C9H8BrNO2 (P-1): calculated and measured properties

Volume: calculated: rVV10 10.14 Å³/atom; r2SCAN+D4 10.3 Å³/atom; HSE06+D3 10.62 Å³/atom; r2SCAN+D3(BJ) 10.19 Å³/atom; r2SCAN+rVV10 10.04 Å³/atom | lab: 11.08 Å³/atom (296 K, diffraction)